Computed values

Calculations on FeGa (P6/mmm) with PBEsol (remark: without LO-TO splitting) yield a top zone-centre optical mode of 312 cm⁻¹.

With LDA, we obtain for IrCo3Al4 (P4/mmm) a volume per atom of 11.6 A^3/atom.

Calculations on Ta2CrCo3 (R-3m) with r2SCAN yield an E_f of -0.04 eV atom⁻¹.

With RPA@r²SCAN, we obtain for La2Co2AlSi (P4mm) an E_f of -0.45 eV atom⁻¹.

Calculations on MgZnSe2 (R-3m) (-2.4% biaxial strain in the (10-10) plane) with r2SCAN yield a strain energy of 10.47 meV atom⁻¹ and an average in-plane stress (tensile positive) of -3.713 GPa.

Measurements on unstrained KNbO3 (orthorhombic perovskite, Amm2) find a highest zone-centre phonon of 601 cm⁻¹ (ceramic, Raman). With PBEsol, we obtain for orthorhombic potassium metaniobate (+1.6% biaxial strain in the (010) plane, other dimensions held) (remark: without LO-TO splitting) a top zone-centre optical mode of 585 cm⁻¹.

With r2SCAN, we obtain for Ba2Br5 (Ibam) (-1.5% biaxial strain in the (001) plane) a length of lattice vector a of 8.533 Å, a cell length b of 16.77 Å, a cell length c of 6.338 Å, a density ρ of 4.938 g/cm^3, an average distance from each atom to its closest neighbor of 3.220 Å and a shortest center-to-vertex distance in the Br coordination polyhedron of 3.169 Å.

With PBEsol, we obtain for CaCdSn2P4 (I-4) a CBM effective mass of 0.11 mₑ.